Computed values

- hexagonal Sc3PtGa3Si2 in P-62m, #189: PBEsol (remark: without LO-TO splitting) maximum zone-center phonon frequency (no LO-TO splitting) 327 1/cm
- CrB-type YGe in Cmcm, -3.6% uniaxial strain along [100]: AM05 volume per atom 21.8 Å^3/atom
- monoclinic MgBeSe2 in Cm, #8: PBEsol Hill shear modulus 26.23 GPa, Hill-averaged Young's modulus 68.84 GPa, polycrystalline Poisson's ratio ν (Hill average) 0.312, longitudinal wave speed cL in a polycrystal 5.054 km s⁻¹, transverse elastic wave velocity in the polycrystal 2.642 km s⁻¹
- 1T-VSe2, uniaxial strain ∥ [0001]: -1%: MGGAC electronic density of states near the Fermi level (within about 0.2 eV) 0.517 states/eV per atom, average vF 2.017 10⁵ m/s, spin polarization around the Fermi energy 84.61 %, largest local spin magnetic moment μ_spin 1.374 Bohr magnetons
- monoclinic BaSrHf3S8 in Cm, #8: MVS hole conductivity effective mass (directional harmonic mean) 1.729 m_e
- rhombohedral Li2CdSnBr6 in R3, #146, +1.5% biaxial strain parallel to (10-10): M06-SX calculated band gap 3.60 eV
- tetragonal Sc3Pd2Ga in P4/mmm, #123: LDA (remark: doubtful: the average over energy may be far from the value at the Fermi level itself, and can even change the other way) electronic density of states near the Fermi level (within about 0.2 eV) 0.674 states/eV per atom
- BaPb2O3 in Immm: AM05 ΔHf -1.58 eV per atom
- cubic BeTe in F-43m, #216, +0.5% biaxial strain parallel to (111): PBEsol volume per atom 22.2 Å^3/atom
- rhombohedral FrKI2 in R-3m, #166, -1.5% biaxial strain parallel to (0001): BEEF-vdW E(ε) − E(0) 1.046 meV atom⁻¹, average in-plane normal stress (+ tensile, − compressive) -0.191 GPa
- omega-Ti: EAM (force field) volume per atom 18.1 Å^3/atom; vs experiment: Ti (P63/mmc): volume = 17.66 Å³/atom (diffraction)
- Bi2Se2IBr in Pm: rVV10 effective mass of electrons 0.21 m_e